DFT results

| Crystal | Symmetry | System | Method | Remark | Result | lab value |
|---|---|---|---|---|---|---|
| zinc-blende mercury(II) selenide | - | - | r2SCAN meta-GGA | without LO-TO splitting | highest zone-center phonon frequency 115 cm-1 | highest zone-centre phonon 133 cm⁻¹ (90 K, Raman scattering) |
| Sn2TiS6 | - | 2D form, +1.5% biaxial strain in its plane | PET-OMat-S (machine-learned potential) | - | energy relative to the unstrained cell 4.233 meV/atom; mean in-plane stress, positive in tension 1.155 N/m | - |
| Al4In2NSb5 | P3m1 | - | DFT (PBEsol) | - | volume 28 Å³/atom | - |
| Fe3N4 | Fd-3m | on the lattice of Fe3O4 | DFT (PBEsol) | - | mean distance to the nearest neighbour 1.943 Å; mean distance from the N site to its 4 nearest neighbours 1.978 Å | - |
| Al2In2N3As | Cm | +2.4% uniaxial strain along [010] | DFT-LDA | - | energy relative to the unstrained cell 4.230 meV/atom; uniaxial stress, positive in tension 3.683 GPa | - |
| Zr3Ge3N8 | Imm2 | - | DFT (PBE) | - | volume 13 Å³/atom | - |
| SnCdSiGeO7 | P1 | +2% biaxial strain in the (001) plane | SevenNet-0+D3(BJ) (machine-learned potential) | - | energy relative to the unstrained cell 6.022 meV/atom; mean in-plane stress, positive in tension 3.744 GPa | - |
| Sr2HfZrO6 | Fm-3m | - | DFT (PBEsol) | - | formation energy -3.4 eV/atom | - |
| ordered Ga0.4Al0.6As | R3m | - | r2SCAN+D3(BJ) | - | formation energy -0.5 eV/atom | - |
| manganese ditelluride (MnTe2) | Pa-3 | - | SevenNet-l3i5 (machine-learned potential) | - | volume 25 Å³/atom | - |
| GeSiN2O | Cm | +3% uniaxial strain along [010] | DFT (PBE) | - | longest distance from O to its first shell of neighbours 1.786 Å; mean transverse strain -0.727 % | - |
| ordered PbTi0.5Hf0.5O3 | P4mm | - | HSE06 hybrid DFT | - | computed band gap 2.9 eV | - |
| ordered In0.5Ga0.25Al0.25Sb | R3m | - | SCAN | - | computed band gap 0.0 eV | - |
| GeSi2N4 | P21/m | -1% biaxial strain in the (001) plane | DFT-LDA | - | hole mass (harmonic mean over directions) 1.169 m_e; energy relative to the unstrained cell 3.022 meV/atom; mean in-plane stress, positive in tension -4.425 GPa | - |
| MnIn6Si2O9 | Fm-3m | - | r2SCAN meta-GGA | - | largest spin moment on one atom 3.430 μB | - |
| Co3Rh3Ru2 | P3m1 | +1% biaxial strain in the (0001) plane | PET-OMat-S (machine-learned potential) | - | energy relative to the unstrained cell 3.561 meV/atom; mean in-plane stress, positive in tension 4.283 GPa | - |
| AlScIn4N6 | P3m1 | at 20 GPa | PET-OMat-S (machine-learned potential) | without LO-TO splitting | highest zone-center phonon frequency 819 cm-1 | - |
| CrTaHfN3 | Imm2 | - | DFT (PBE) | doubtful: it includes the strain energy of another functional's geometry | formation energy -1.2 eV/atom | - |
| silicon(IV) oxide (SiO2) | P3121 | at 9 GPa | non-SCC DFTB (tight binding) | - | enthalpy relative to the rutile structure 39.94 meV/atom | - |
| AlNiCoMn | P4mm | +2.25% shear strain between [110] and [001] | r2SCAN meta-GGA | - | computed band gap 0.0 eV | - |
| ordered Ga0.25Al0.75P0.75As0.25 | R3m | +2% uniaxial strain along [0001] | MACE-MPA-0+D3(BJ) (machine-learned potential) | - | energy relative to the unstrained cell 3.657 meV/atom; uniaxial stress, positive in tension 2.837 GPa | - |
| Al3CoTaTi | Amm2 | - | DFT (PBEsol) | - | density of states within about 0.2 eV of the Fermi level 0.444 states/eV per atom | - |
| Pb9Sn4Si3 | P3m1 | - | DFT (PBEsol) | - | formation energy 0.3 eV/atom | - |
| YSc2N3 | C2/m | - | r2SCAN meta-GGA | - | lowest optical phonon at the zone centre (negative if imaginary) 163.6 cm⁻¹ | - |
| Sn2Ag3Pd3 | Pmm2 | on the lattice of Ni3Ag3Sn2 | DFT (PBE) | - | mean distance to the nearest neighbour 2.753 Å; mean distance from the Pd site to its 12 nearest neighbours 2.837 Å | - |
| AgLiF2 | I41/amd | - | PET-MAD-S 1.6 (machine-learned potential) | - | formation energy -2.1 eV/atom | - |
| Cu2MgO4 | I41/a | at 6 GPa | DFT (PBE) | - | hole mass (harmonic mean over directions) 2.850 m_e | - |
| bcc palladium | - | - | revPBE | - | density of states within about 0.2 eV of the Fermi level 1.242 states/eV per atom; mean Fermi velocity 4.888 10⁵ m/s | - |
| neodymium oxyselenide (Nd2O2Se) | P-3m1 | - | MACE-MPA-0 (machine-learned potential) | - | volume 20 Å³/atom | volume 19.12 Å³/atom (diffraction) |
| B2 YMg | Pm-3m | - | DFT (PBEsol) | - | volume 27 Å³/atom | volume 27.37 Å³/atom (diffraction) |
| NbScLaNaO6 | C2/m | +2% uniaxial strain along [100] | r2SCAN meta-GGA | doubtful | hole mass (harmonic mean over directions) 3.214 m_e | - |
| Sb4O5S5 | P-1 | - | DFT (PBE) | - | formation energy -0.2 eV/atom | - |